Ge$_2$SSe [P2$_1$/m]; rev-vdW-DF2; volume: 22.2 Å³/atom
body-centered cubic sodium; MACE-MPA-0 (machine-learned potential); volume: 36.6 Å³/atom; vs expt.: volume = 39.49 Å³/atom (293 K, diffraction)
La$_2$MnSiO$_6$ [P4/mmm]; MACE-MPA-0 (machine-learned potential); volume: 11.8 Å³/atom
Sb2Te3 [R-3m], +1% biaxial strain in the (0001) plane; PBEsol+D3; volume: 30.8 Å³/atom; vs expt.: unstrained Sb2Te3 (R-3m): volume = 31.97 Å³/atom (302 K, diffraction)
ZrTiPd2Sn2 [P-4m2]; PET-MAD-S 1.6 (machine-learned potential); volume: 20.5 Å³/atom
NaOH [P4/nmm]; r²SCAN+D4; volume: 10.1 Å³/atom; vs expt.: NaOH (P21/m): volume = 10.98 Å³/atom (diffraction)
Au$_2$WS$_4$ [P-42m], [110] axis strained uniaxially by -3%; PET-OMat-S+D3(BJ) (machine-learned potential); volume: 24.0 Å³/atom
ZnPb$_2$SnO$_5$ [P3m1], biaxial ε$_∥$ = -1.6%, (0001) plane; rev-vdW-DF2; volume: 15.8 Å³/atom
LaScAl$_2$O$_6$ [Imm2]; PET-OMat-S+D3(BJ) (machine-learned potential); volume: 10.3 Å³/atom
TiW$_2$ [Fmmm]; r2SCAN meta-GGA; volume: 15.8 Å³/atom
HfZrSi2O8 [I-4m2], -1.2% uniaxial strain along [100]; DFT (PBE); volume: 11.0 Å³/atom
B2 nickel monoaluminide, biaxial ε$_∥$ = +0.75%, (001) plane; EAM (force field); volume: 11.4 Å³/atom; vs expt.: unstrained NiAl (Pm-3m): volume = 11.96 Å³/atom (diffraction)
SrGeCO [P3m1]; r2SCAN meta-GGA; volume: 19.1 Å³/atom
SnSi11 [Cm], -1.5% biaxial strain in the (001) plane; GFN1-xTB (tight binding); volume: 22.3 Å³/atom
Ba$_2$TiSnO$_6$ [P4/mmm]; DFT (PBEsol); volume: 13.4 Å³/atom
CuPt-ordered InGaSb$_2$; revPBE; volume: 34.0 Å³/atom
Sc$_6$InN$_7$ [R-3m], at a pressure of 6 GPa; DFT (PBEsol); volume: 11.1 Å³/atom
GeSi$_4$ [C2/m], [010] axis strained uniaxially by +1%; GFN1-xTB (tight binding); volume: 22.5 Å³/atom
V2AlC MAX phase [P63/mmc], +2% uniaxial strain along [0001]; DFT (PBEsol); volume: 11.8 Å³/atom
aluminum monoxide [F-43m]; DFT-LDA; volume: 11.0 Å³/atom
L12 AuCu3 [Pm-3m], +1.6% biaxial strain in the (001) plane; EAM (force field); volume: 13.1 Å³/atom; vs expt.: unstrained AuCu3 (Pm-3m): volume = 13.08 Å³/atom (diffraction)
ScInN$_2$ [R-3m], [0001] axis strained uniaxially by -1.5%; r2SCAN meta-GGA; volume: 11.9 Å³/atom
CrB-type zirconium monosilicide; DFT (PBE); volume: 17.7 Å³/atom; vs expt.: volume = 17.49 Å³/atom (diffraction)
Ga$_5$AlAs$_6$ [Cm], biaxial ε$_∥$ = +1.5%, (001) plane; DFT (PBE); volume: 24.5 Å³/atom
cubic BaF2 [Fm-3m], +1.6% uniaxial strain along [111]; PBE+D3; volume: 20.3 Å³/atom; vs expt.: unstrained BaF2 (Fm-3m): volume = 19.86 Å³/atom (diffraction)
ScCdInC2 [P-4m2]; DFT (PBE); volume: 17.6 Å³/atom
BaMg2P2 [P-3m1], +1.5% biaxial strain in the (0001) plane; optB88-vdW; volume: 25.7 Å³/atom
IrNiCu$_4$Ga$_4$ [P4mm], [001] axis strained uniaxially by -2.25%; DFT (PBEsol); volume: 12.8 Å³/atom
TaGe2Sb [R3m], +2% biaxial strain in the (0001) plane; r²SCAN+rVV10; volume: 21.2 Å³/atom
In$_2$B$_4$N$_3$P$_3$ [P3m1]; rev-vdW-DF2 (remark: doubtful: the cells may differ in a second way, such as a distortion that only some of them made, so their differences needn't come from the stated change); volume: 13.7 Å³/atom
YVAl$_6$ [Fmm2]; DFT (PBEsol); volume: 16.7 Å³/atom
titanium dioxide [Fd-3m]; r2SCAN meta-GGA; volume: 24.2 Å³/atom; vs expt.: TiO2 (P42/mnm): volume = 10.38 Å³/atom (diffraction)